| Crystal | Symmetry | System | Method | Remark | Result | experiment |
|---|---|---|---|---|---|---|
| SrCa2Te3 (strontium calcium telluride) | P-3m1, trigonal | electrons | HSE06+SOC | - | Seebeck coefficient at 600 K (doping 1e+18 per cm³) -567 μV/K; Seebeck coefficient at 600 K (doping 1e+19 per cm³) -370 μV/K; Seebeck coefficient at 600 K (doping 1e+20 per cm³) -183 μV/K; Seebeck coefficient at 600 K (doping 1e+21 per cm³) -55 μV/K | - |
| ZnMoO4 (zinc molybdenum oxide) | C2/c, monoclinic | - | r²SCAN+rVV10 | without LO-TO splitting | highest zone-center phonon 903 cm⁻¹ | ZnMoO4 (P2/c): highest zone-centre phonon = 878 cm⁻¹ (powder, FT-Raman) |
| cubic Pm2O3 | - | at a temperature of 300 K | r2SCAN | - | lattice thermal conductivity 10 W/(m K); isotopically pure lattice thermal conductivity 10 W/(m K); lattice thermal conductivity in 100 nm grains 4.9 W/(m K); lattice thermal diffusivity 5.1 mm²/s; isochoric heat capacity 2.06 MJ/(m³ K); heat capacity weighted anharmonic linewidth percent of frequency 1.6 | - |
| Sn2GeSi | I-42d | at 300 K | r2SCAN | - | median free path (heat carriers) 2000 nm; median speed (heat carriers) 2.5 km/s; median lifetime (heat carriers) 720 ps | - |
| CaMg3O4 (calcium magnesium oxide) | Pmmm, orthorhombic | electrons | HSE06+SOC | - | highest power factor over relaxation time (300 K) 2.5 ×10¹⁰ W/(m K² s); highest power factor over relaxation time (600 K) 6.9 ×10¹⁰ W/(m K² s); highest power factor over relaxation time (900 K) 12 ×10¹⁰ W/(m K² s) | - |
| CuNi2TeO6 | P1, triclinic | - | r²SCAN+U | - | mean on site force constant (Cu) 155 N/m; mean on site force constant (Ni) 207 N/m; mean on site force constant (Te) 666 N/m; mean on site force constant (O) 218 N/m | - |
| Na4OI2 | I4/mmm, tetragonal | - | r2SCAN | - | electron Frohlich coupling 2.13; electron polaron binding 60 meV; electron polaron mass 0.44 m_e; hole Frohlich coupling 7.84; mean longitudinal polar phonon 27 meV | - |
| Rb2CuVS4 (rubidium copper vanadium sulfide) | Fddd, orthorhombic | holes | HSE06+SOC | - | highest power factor over relaxation time (300 K) 19 ×10¹⁰ W/(m K² s); highest power factor over relaxation time (600 K) 36 ×10¹⁰ W/(m K² s); highest power factor over relaxation time (900 K) 49 ×10¹⁰ W/(m K² s) | - |